cubic perovskite BaZrO$_3$, under an applied pressure of 12 GPa
functional: PBE
lowest zone-center optical phonon frequency (negative if imaginary): 123.0 cm⁻¹

MgZn$_2$O$_3$ (P3m1)
functional: PBE0@PBE
calculated E$_{gap}$: 3.9 eV
experiment: MgZn2O3 (alloy, P63mc): band gap = 3.99 eV (film, optical transmission)

GeSi5N8 (I-4), -3% uniaxial strain along [110], other dimensions held
functional: PBEsol
average distance from each atom to its closest neighbor: 1.731 Å
distance from germanium to the closest atom in its first coordination shell: 1.812 Å
longest Ge–neighbour distance in the first coordination sphere: 1.822 Å

cubic perovskite PbTiO$_3$
functional: MS2
calculated E$_{gap}$: 1.8 eV